Calculated properties

Ir5Co7 (No. 156) was studied in PBEsol (remark: not the ground state), where its density of states within about 0.4 eV of the Fermi level equals 1.216 states/eV per atom, its spin polarisation near the Fermi level equals -3.75 % and its largest spin moment on one atom equals 1.716 μB.

Pt2NiSi3 (No. 160) (under biaxial strain of -3% in the (11-20) plane) was studied in r2SCAN, where its strain normal to the (11-20) plane equals 4.345 %.

Ba2AgMg4Al3 (No. 115) was studied in PBEsol, where its volume equals 26.7 Å³ per atom.

Within LDA, ordered ScBiTe0.5Se0.5 (No. 99) (under biaxial strain of -1% in the (100) plane) is found to have a density of states within about 0.2 eV of the Fermi level of 0.190 states/eV per atom.

Sc3Cu2Li (No. 123) was studied in LDA, where its formation energy equals -0.12 eV per atom.

Within r2SCAN, Mo5Ge3 (I4/mcm) is found to have a density of states within about 0.4 eV of the Fermi level of 0.634 states/eV per atom.

ordered Zn0.2Cd0.8S0.8Se0.2 (No. 1) (uniaxially strained by -0.5% along [010]) was studied in HSE06, where its lattice constant a equals 5.861 Å, its lattice constant b equals 7.104 Å, its lattice constant c equals 7.167 Å, its density equals 4.816 g/cm³, its mean distance to the nearest neighbour equals 2.463 Å and its shortest distance from S to its first shell of neighbours equals 2.357 Å.

Sc4ZrAg (No. 123) was studied in MS1 (remark: doubtful: it includes the strain energy of another functional's geometry), where its formation energy equals -0.09 eV per atom.

Within HSE06, CuCd2GaS4 (No. 31) is found to have a theoretical band gap of 1.98 eV.

Within HSE06, Lu2SbBi (R-3m) is found to have a density of states within about 0.2 eV of the Fermi level of 0.100 states/eV per atom.

Within SevenNet-l3i5 (machine-learned potential), PdGe3P4 (I-42m) is found to have a lowest optical phonon at the zone centre (negative if imaginary) of 55.70 cm⁻¹.

Within PBEsol, Nb2GeO6 (C2/c) is found to have a volume of 12.5 Å³ per atom.

FeRuPd2 (No. 156) was studied in SevenNet-l3i5 (machine-learned potential), where its formation energy equals 0.16 eV per atom.

Within PBE0, ScAgCu2F8 (No. 82) (under biaxial strain of +1.2% in the (001) plane) is found to have a theoretical band gap of 3.81 eV.

Within PBEsol, ordered In0.5Al0.5P0.5As0.5 (No. 25) (at 1.5 gigapascals) is found to have an electron effective mass of 0.30 electron masses.

Cd2SnPbP3As (No. 1) (using the Cd2SnPbP3Sb cell parameters) was studied in r2SCAN, where its mean distance to the nearest neighbour equals 2.604 Å and its mean distance from the As site to its 4 nearest neighbours equals 2.704 Å.

Within PBEsol+SOC, FeS (P-6m2) (on the lattice of TiS) is found to have a magnetic moment of 1.41 μB per atom.

Within DD-RSH-CAM, Ca3HfSnO7 (I4mm) is found to have a theoretical band gap of 5.97 eV.

Within r2SCAN, Nb3Ni4 (No. 139) (under biaxial strain of +1.5% in the (110) plane) is found to have a volume of 14.0 Å³ per atom.

Within vdW-DF2, Fe5PdNi6 (No. 65) (uniaxially strained by -1.5% along [100]) is found to have a density of states within about 0.4 eV of the Fermi level of 0.966 states/eV per atom, a spin polarisation near the Fermi level of -31.85 % and a largest spin moment on one atom of 2.598 μB.

VReS4 (No. 8) (at 4 gigapascals) was studied in HSEsol (remark: doubtful: differences from other cells or methods may come from unequal k-meshes, smearings or other settings), where its density of states within about 0.2 eV of the Fermi level equals 0.290 states/eV per atom.

Within PBEsol, CuZn2P2O8 (P-1) (-3.6% biaxial strain in the (100) plane, other dimensions held) is found to have a largest spin moment on one atom of 0.622 μB, an energy relative to the unstrained cell of 21.01 meV/atom and a mean in-plane stress, positive in tension of -8.613 GPa.

Within PET-OMat-S (machine-learned potential), ordered Hf0.75Zr0.25PdGe (No. 6) (under biaxial strain of -0.5% in the (001) plane) is found to have a volume of 17.0 Å³ per atom.

Ca3Au2AgAl3 (P-62m) was studied in r2SCAN, where its volume equals 21.5 Å³ per atom.

Within PBEsol, Nb2Ti4Mo3 (No. 164) is found to have a theoretical band gap of 0.00 eV.

Within r²SCAN+SOC, Ta3MoC4 (No. 139) is found to have a density of states within about 0.2 eV of the Fermi level of 0.393 states/eV per atom.

Within MACE-MPA-0 (machine-learned potential), beta-SnS (Cmcm) (+1% biaxial strain in the (010) plane) is found to have a volume of 25.9 Å³ per atom. As measured, unstrained SnS (Pnma) has a volume of 24.54 Å³/atom (diffraction).

Within PBEsol, ordered Mg0.375Cd0.625S (No. 160) is found to have a hole mass (harmonic mean over directions) of 0.460 m_e.

MnPtPdNi (No. 10) was studied in r2SCAN, where its mean distance from the Mn site to its 12 nearest neighbours equals 2.705 Å.

Sc3Mn2IrSnGe2 (No. 38) (uniaxially strained by +4.5% along [010]) was studied in PBEsol, where its longest distance from Ir to its first shell of neighbours equals 2.844 Å and its mean transverse strain equals -1.098 %.

Within SevenNet-0 (machine-learned potential), MnIrZn4 (C2/m) is found to have a volume of 13.7 Å³ per atom.

La2W2C3 (C2/m) was studied in SevenNet-l3i5 (machine-learned potential) (remark: without LO-TO splitting), where its highest zone-center phonon equals 649 cm⁻¹.